Computed values

Formula, Space group, Case, experiment, Method, Remark, Maximum zone-center phonon frequency (no LO-TO splitting) [1/cm]
delafossite AgAlO2, "R-3m, no. 166", under uniaxial strain of -1.2% in the [0001] direction, "unstrained AgAlO2 (3-layer polytype, R-3m): highest zone-centre phonon 711 cm⁻¹ (powder, Raman)", PET-OMat-S (machine-learned potential), without LO-TO splitting, 684
CdHgSSe, "P3m1, no. 156", "-3% equibiaxial strain in (0001), other strain components zero", -, PET-OMAD-S (machine-learned potential), without LO-TO splitting, 282
alpha-NiS, P63/mmc, +2% biaxial strain in the (0001) plane, unstrained NiS (R3m): highest zone-centre phonon 370 cm⁻¹ (Raman), MACE-MPA-0 (machine-learned potential), without LO-TO splitting, 258
Sr2ZrTiO6, "I4/m, no. 87", -, -, DFT (PBE), without LO-TO splitting, 783
rhombohedral BaTiO3, R3m, +1.2% biaxial strain in the (0001) plane, "unstrained BaTiO3 (R3m): highest zone-centre phonon 522 cm⁻¹ (single crystal, Raman scattering)", DFT (PBE), without LO-TO splitting, 531
Mg2ZnO3, P-3m1, "+2% biaxial strain in the (0001) plane, other dimensions held", -, rigid-ion Morse (force field), without LO-TO splitting, 679
Nb2CGe, "P63/mmc, no. 194", in the unit cell of Nb2CIn, -, DFT (PBEsol), without LO-TO splitting, 620
3R graphite (C), -, +2% equibiaxial strain in (0001), "unstrained C (diamond, Fd-3m): highest zone-centre phonon 1332 cm⁻¹ (single crystal, Raman)", GFN1-xTB (tight binding), without LO-TO splitting, 1376
Mn6RuPtC2, P4/mmm, -, -, SevenNet-l3i5 (machine-learned potential), without LO-TO splitting, 866
KLaSn2Te6, "P4/mmm, no. 123", -, -, PET-OMAD-S (machine-learned potential), without LO-TO splitting, 141
Y2O3, "R-3c, no. 167", -, "Y2O3 (Ia-3): highest zone-centre phonon 592 cm⁻¹ (powder, Raman)", DFT (PBE), without LO-TO splitting, 565
Si2CO6, "C2, no. 5", -, -, MACE-MPA-0 (machine-learned potential), without LO-TO splitting, 1142
Y3AlO6, "R3, no. 146", -, -, DFT (r2SCAN), without LO-TO splitting, 655
TaSi2, I4/mmm, -, -, PET-MAD-S 1.6 (machine-learned potential), without LO-TO splitting, 345
antifluorite Mg2Pb, -, under uniaxial strain of -2% in the [110] direction, -, DFT (PBE), without LO-TO splitting, 234
AlTaO4, "Cmmm, no. 65", "+2% equibiaxial strain in (100), other strain components zero", -, DFT (PBE), without LO-TO splitting, 795